PBE predicts that a (11-20)-oriented CuPt-ordered InP0.5As0.5 surface (6.3 Å thin film) (remark: doubtful: it includes the strain energy of another functional's geometry) has an E_surf of 0.54 J m-2.

HSE06 gives Ti2TaVO8 (P1) a highest spin moment of any atom of 1.503 μB.

Measurements on HgSe (F-43m) find an ionisation energy of 5.8 eV (photoelectric threshold). LDA predicts that the (11-20) surface of wurtzite HgSe (P63mc) (4.3 Å film) has an ionization energy of 5.56 eV.

LDA gives I replacing Te in 1T-PtTe2 (1 in every 18 substituted) (remark: doubtful: it includes the strain energy of another functional's geometry) a substitution energy E_sub of 0.01 eV.

SCAN predicts that a neutral Pt antisite on the Sc site in CaScPt4 (F-43m) (simulation box of 24 atoms) has a density of states within about 0.4 eV of the Fermi energy of 0.614 states/eV per atom.

PET-MAD-S 1.6 (machine-learned potential) gives an ultrathin sheet of ZrPt3Se8 a ΔH_f of -0.63 eV atom⁻¹.

In the lab, bulk MgO (Fm-3m) shows a band gap of 7.8 eV. PBE0@PBE gives a (110)-oriented B1 MgO surface (15.0 Å thin film) a calculated E_gap of 4.40 eV.

PBE+D3(BJ) gives 4H(b)-TaSe2 a density of states within about 0.4 eV of the Fermi energy of 0.536 states/eV per atom.

PBE predicts that In2Hf2O7 (C2/m) has a calculated E_gap of 2.70 eV.

PBEsol gives La2Pt3AuSn4 (Amm2) a cell volume per atom of 22.7 Å3/atom.

PBE gives an ultrathin sheet of MoReS4 (Cm) (number of layers: 2) a WF of 4.40 eV.

HSE06@PBE predicts that HfSn2GeO8 (Imm2) has a calculated largest gap near E_F of 3.502 eV and a calculated HOMO-LUMO energy gap ΔE_HL of 3.502 eV.

r2SCAN gives ordered Zr0.5Ti0.5CoSb (P-4m2) a cell volume per atom of 17.7 Å3/atom.

PET-OMat-S (machine-learned potential) predicts that WMoIrCoCu4 (Amm2) has a ΔH_f of 0.20 eV atom⁻¹.

LDA gives a (100)-oriented YRh2Si2 surface (I4/mmm) (6.0 Å thin film) a density of states within about 0.2 eV of the Fermi energy of 0.637 states/eV per atom.

PBE+D3(BJ) gives ordered WSe1.25Te0.75 (P3m1) a VRH shear modulus G of 44.45 GPa, an E_Hill of 105.2 GPa, an elastic constant C11 of 179.3 GPa and an elastic constant C12 of 30.90 GPa.

PBE predicts that As substituting for S in a sheet of WSSe (1 in 12) (remark: doubtful) has a WF of 5.07 eV.

PBEsol gives Ga3Al2P5 (R3m) a lattice parameter along the a axis of 3.855 Å, a c-axis lattice parameter of 47.19 Å, a density of 3.429 g/cm3, an avg. NN distance r_NN of 2.358 Å and a shortest interatomic distance d_min of 2.353 Å.

PBE predicts that YScAl4N6 (Cm) has a directional harmonic mean hole mass ⟨1/m_h*⟩⁻¹ of 1.454 m0.

PBE+D3(BJ) predicts that Zn replacing In in ordered In0.25Ga0.75Se (P3m1) (1 in every 4 substituted) has a lattice parameter along the a axis of 3.841 Å, a c-axis lattice parameter of 15.82 Å, a mean dopant–neighbour distance over the 4 closest atoms of 2.449 Å and a change in cell volume per atom of -1.907 %.

PBEsol gives Sn replacing In in InHF2 (P4/mmm) (1 in every 8 substituted) (remark: doubtful: it includes the strain energy of another functional's geometry) a substitution energy E_sub of 0.05 eV.

rev-vdW-DF2 predicts that the (010) surface of Al4P3As (Cm) (5.9 Å film) (remark: doubtful: it includes the strain energy of another functional's geometry) has an E_surf of 1.09 J m-2.

PBE gives Ti7CrCN3 (C2) a density of states within about 0.4 eV of the Fermi energy of 0.547 states/eV per atom and an E_mix (ref. Ti8CN3 and Cr8CN3, both C222) of 8.024 meV per atom.

r2SCAN predicts that Si3GeSn2 (Imm2) has a calculated E_gap of 0.35 eV.

PET-OMat-S (machine-learned potential) predicts that a (100)-oriented ordered Zr0.5Hf0.5O2 surface (I-4m2) (6.0 Å thin film) has an E_surf of 0.96 J m-2.

revPBE+D3(BJ) predicts that Cd substituting for Al in Al2AsP (P-4m2) (1 in 16) (remark: doubtful: it includes the strain energy of another functional's geometry) has a substitution energy E_sub of 1.82 eV.

PBE predicts that a (11-20)-oriented Nb2WCN2 surface (P3m1) (4.4 Å thin film) has an E_surf of 3.04 J m-2.

PET-OMAD-S (machine-learned potential) predicts that a (100)-oriented Nb2CN surface (Imm2) (4.5 Å thin film) has an E_surf of 2.82 J m-2.

rev-vdW-DF2 gives a neutral native W interstitial in WSeTe (Pm) (simulation box of 24 atoms) a maximum atomic displacement in the host lattice of 0.968 Å.

GFN1-xTB (tight binding) predicts that Ge5C (I-4m2) has a density of states within about 0.4 eV of the Fermi energy of 0.083 states/eV per atom.

rev-vdW-DF2 predicts that NbWSTe3 (P3m1) has a lattice parameter along the a axis of 3.474 Å and a c-axis lattice parameter of 13.76 Å.

PBE+D3(BJ) gives an ultrathin sheet of ordered In0.5Ga0.5Se (Cm) (layer count 1) an electron effective mass m* of 0.17 m0.